Simulation summary

AgCu3O2 (space group R-3m); r2SCAN shifted to the HSE06 gap; refractive index extrapolated to infinite wavelength 2.58; high-frequency relative permittivity 6.65; refractive index at a wavelength of 589 nm 2.94; long-wavelength birefringence 0.227; optical birefringence at 589 nm 0.399; direct absorption onset at α = 1 μm⁻¹ 1.97 eV
Cs3La2ErTe6 (space group C2/m); r2SCAN+rVV10 shifted to the HSE06 gap; refractive index extrapolated to infinite wavelength 2.42; high-frequency relative permittivity 5.88; refractive index at a wavelength of 589 nm 2.70; long-wavelength birefringence 0.113; optical birefringence at 589 nm 0.203; direct absorption onset at α = 1 μm⁻¹ 2.71 eV
LaTiO2N (space group I212121); r2SCAN shifted to the HSE06 gap; refractive index extrapolated to infinite wavelength 2.66; high-frequency relative permittivity 7.06; refractive index at a wavelength of 589 nm 2.94; long-wavelength birefringence 0.374; optical birefringence at 589 nm 0.722; direct absorption onset at α = 1 μm⁻¹ 2.32 eV
C12H15ClN2O2S (space group P-1); r2SCAN+rVV10 shifted to the HSE06 gap; refractive index extrapolated to infinite wavelength 1.76; high-frequency relative permittivity 3.09; refractive index at a wavelength of 589 nm 1.80; long-wavelength birefringence 0.173; optical birefringence at 589 nm 0.194; Abbe number 29
CsKFe2Cl8 (space group C2/m); r2SCAN+U+rVV10 shifted to the HSE06 gap; refractive index extrapolated to infinite wavelength 1.69; high-frequency relative permittivity 2.86; refractive index at a wavelength of 589 nm 1.74; long-wavelength birefringence 0.032; optical birefringence at 589 nm 0.038; Abbe number 17
K3NpO4(OH)2 (space group Pccn); r2SCAN shifted to the HSE06 gap with spin–orbit coupling; refractive index extrapolated to infinite wavelength 1.70; high-frequency relative permittivity 2.87; refractive index at a wavelength of 589 nm 1.73; long-wavelength birefringence 0.096; optical birefringence at 589 nm 0.102; Abbe number 25
Rb2SrSnO4 (space group I-4); r2SCAN shifted to the HSE06 gap; refractive index extrapolated to infinite wavelength 1.68; high-frequency relative permittivity 2.84; refractive index at a wavelength of 589 nm 1.72; long-wavelength birefringence 0.027; optical birefringence at 589 nm 0.027; Abbe number 31
C4H8Cl2CuN2O4 (space group C2/c); r2SCAN+rVV10 shifted to the HSE06 gap; refractive index extrapolated to infinite wavelength 1.80; high-frequency relative permittivity 3.25; refractive index at a wavelength of 589 nm 1.87; long-wavelength birefringence 0.425; optical birefringence at 589 nm 0.510; Abbe number 15
Rb3BrClF (space group P21/m); r2SCAN+rVV10 shifted to the HSE06 gap; refractive index extrapolated to infinite wavelength 1.55; high-frequency relative permittivity 2.40; refractive index at a wavelength of 589 nm 1.57; long-wavelength birefringence 0.008; optical birefringence at 589 nm 0.009; Abbe number 48
AsPS4 (space group P-1); r2SCAN+rVV10 shifted to the HSE06 gap; refractive index extrapolated to infinite wavelength 2.47; high-frequency relative permittivity 6.12; refractive index at a wavelength of 589 nm 2.64; long-wavelength birefringence 0.192; optical birefringence at 589 nm 0.248; Abbe number 12
KAlS2 (space group C2/c); r2SCAN+rVV10 shifted to the HSE06 gap; refractive index extrapolated to infinite wavelength 1.91; high-frequency relative permittivity 3.66; refractive index at a wavelength of 589 nm 1.96; long-wavelength birefringence 0.082; optical birefringence at 589 nm 0.090; Abbe number 27
Li2InNpO6 (space group R3); r2SCAN shifted to the HSE06 gap; refractive index extrapolated to infinite wavelength 2.16; high-frequency relative permittivity 4.68; refractive index at a wavelength of 589 nm 2.26; long-wavelength birefringence 0.001; optical birefringence at 589 nm 0.006; Abbe number 15
Mn3O4 (space group C2/m); r2SCAN+U shifted to the HSE06 gap; refractive index extrapolated to infinite wavelength 2.24; high-frequency relative permittivity 5.02; refractive index at a wavelength of 589 nm 2.42; long-wavelength birefringence 0.081; optical birefringence at 589 nm 0.083; direct absorption onset at α = 1 μm⁻¹ 2.56 eV [expt.: Mn3O4 (hausmannite, I41/amd): size of the birefringence = 0.31 (at 589 nm, uniaxial negative); Mn3O4 (tetragonal, I41/amd): refractive index = 2.46 (293 K)]
Sr2Ge3O8 (space group C2/m); r2SCAN shifted to the HSE06 gap; refractive index extrapolated to infinite wavelength 1.81; high-frequency relative permittivity 3.27; refractive index at a wavelength of 589 nm 1.83; long-wavelength birefringence 0.026; optical birefringence at 589 nm 0.027; Abbe number 51
K3ScCr2S6 (space group C2/m); r2SCAN shifted to the HSE06 gap; refractive index extrapolated to infinite wavelength 2.39; high-frequency relative permittivity 5.70; refractive index at a wavelength of 589 nm 2.58; long-wavelength birefringence 0.211; optical birefringence at 589 nm 0.308; Abbe number 7.8
LiOsCl6 (space group C2/m); r2SCAN+rVV10 shifted to the HSE06 gap; refractive index extrapolated to infinite wavelength 2.26; high-frequency relative permittivity 5.11; refractive index at a wavelength of 589 nm 2.90; long-wavelength birefringence 0.169; optical birefringence at 589 nm 0.583; direct absorption onset at α = 1 μm⁻¹ 2.01 eV
GeO2 (space group C2); r2SCAN shifted to the HSE06 gap; refractive index extrapolated to infinite wavelength 1.57; high-frequency relative permittivity 2.46; refractive index at a wavelength of 589 nm 1.59; long-wavelength birefringence 0.014; optical birefringence at 589 nm 0.014; Abbe number 50 [expt.: GeO2 (P42/mnm): electronic permittivity = 4.1 (in the basal plane); GeO2 (amorphous): refractive index = 1.61 (at 587.1 nm); GeO2 (hexagonal, P3121): size of the birefringence = 0.04]
YAsOSe2 (space group P4/nmm); r2SCAN+rVV10 shifted to the HSE06 gap; refractive index extrapolated to infinite wavelength 7.91; high-frequency relative permittivity 62.5; long-wavelength birefringence 6.414; optical birefringence at 589 nm 1.415; direct absorption onset at α = 1 μm⁻¹ 0.28 eV; calculated E_onset − Eg 0.00 eV
InMo4Se8 (space group F-43m); r2SCAN shifted to the HSE06 gap; refractive index extrapolated to infinite wavelength 3.46; high-frequency relative permittivity 12.0; refractive index at a wavelength of 589 nm 4.05; direct absorption onset at α = 1 μm⁻¹ 0.98 eV; calculated E_onset − Eg 0.02 eV; direct absorption onset at α = 10 μm⁻¹ 2.11 eV
Cs2SeI4 (space group I4/mmm); r2SCAN+rVV10 shifted to the HSE06 gap; refractive index extrapolated to infinite wavelength 2.13; high-frequency relative permittivity 4.53; refractive index at a wavelength of 589 nm 2.35; long-wavelength birefringence 0.598; optical birefringence at 589 nm 0.853; direct absorption onset at α = 1 μm⁻¹ 2.94 eV
SrCuScS3 (space group C2/m); r2SCAN shifted to the HSE06 gap; refractive index extrapolated to infinite wavelength 2.56; high-frequency relative permittivity 6.56; refractive index at a wavelength of 589 nm 2.82; long-wavelength birefringence 0.060; optical birefringence at 589 nm 0.113; direct absorption onset at α = 1 μm⁻¹ 2.34 eV
C10H9N3O3 (space group P-1); r2SCAN+rVV10 shifted to the HSE06 gap; refractive index extrapolated to infinite wavelength 1.84; high-frequency relative permittivity 3.39; refractive index at a wavelength of 589 nm 1.91; long-wavelength birefringence 0.569; optical birefringence at 589 nm 0.670; Abbe number 16
MgV3O8 (space group C2/c); r2SCAN+U shifted to the HSE06 gap; refractive index extrapolated to infinite wavelength 2.10; high-frequency relative permittivity 4.42; refractive index at a wavelength of 589 nm 2.19; long-wavelength birefringence 0.045; optical birefringence at 589 nm 0.052; Abbe number 16
Cs(H2SeO3)(HSeO3) (space group P1); r2SCAN shifted to the HSE06 gap; refractive index extrapolated to infinite wavelength 1.72; high-frequency relative permittivity 2.95; refractive index at a wavelength of 589 nm 1.74; long-wavelength birefringence 0.069; optical birefringence at 589 nm 0.075; Abbe number 43
K2BeSnS4 (space group I-4); r2SCAN+rVV10 shifted to the HSE06 gap; refractive index extrapolated to infinite wavelength 2.16; high-frequency relative permittivity 4.67; refractive index at a wavelength of 589 nm 2.27; long-wavelength birefringence 0.127; optical birefringence at 589 nm 0.137; Abbe number 14
Li3MnAmN3 (space group R-3); r2SCAN shifted to the HSE06 gap; refractive index extrapolated to infinite wavelength 4.91; high-frequency relative permittivity 24.1; refractive index at a wavelength of 589 nm 2.64; long-wavelength birefringence 2.607; optical birefringence at 589 nm 0.731; direct absorption onset at α = 1 μm⁻¹ 0.64 eV
NiCl2·2H2O (space group C2/m); r2SCAN+U+rVV10 shifted to the HSE06 gap; refractive index extrapolated to infinite wavelength 1.71; high-frequency relative permittivity 2.93; refractive index at a wavelength of 589 nm 1.74; long-wavelength birefringence 0.105; optical birefringence at 589 nm 0.115; Abbe number 42 [expt.: refractive index = 1.723 (single crystal, at 589 nm, middle principal value, 293 K, immersion)]
Na2PbF6 (space group P-31m); r2SCAN shifted to the HSE06 gap; refractive index extrapolated to infinite wavelength 1.47; high-frequency relative permittivity 2.16; refractive index at a wavelength of 589 nm 1.48; long-wavelength birefringence 0.008; optical birefringence at 589 nm 0.008; Abbe number 48
GdCu2InO4 (space group P-3m1); r2SCAN shifted to the HSE06 gap; refractive index extrapolated to infinite wavelength 2.12; high-frequency relative permittivity 4.51; refractive index at a wavelength of 589 nm 2.24; long-wavelength birefringence 0.147; optical birefringence at 589 nm 0.210; direct absorption onset at α = 1 μm⁻¹ 2.56 eV
RbPb2BiCl8 (space group P2/m); r2SCAN shifted to the HSE06 gap with spin–orbit coupling; refractive index extrapolated to infinite wavelength 2.01; high-frequency relative permittivity 4.03; refractive index at a wavelength of 589 nm 2.12; long-wavelength birefringence 0.085; optical birefringence at 589 nm 0.109; Abbe number 10
Ra2HgO2I2 (space group C2/m); r2SCAN shifted to the HSE06 gap with spin–orbit coupling; refractive index extrapolated to infinite wavelength 2.03; high-frequency relative permittivity 4.13; refractive index at a wavelength of 589 nm 2.09; long-wavelength birefringence 0.083; optical birefringence at 589 nm 0.090; Abbe number 24
YVO3 (space group C2/c); r2SCAN+U shifted to the HSE06 gap; refractive index extrapolated to infinite wavelength 2.14; high-frequency relative permittivity 4.57; refractive index at a wavelength of 589 nm 2.22; long-wavelength birefringence 0.077; optical birefringence at 589 nm 0.100; Abbe number 14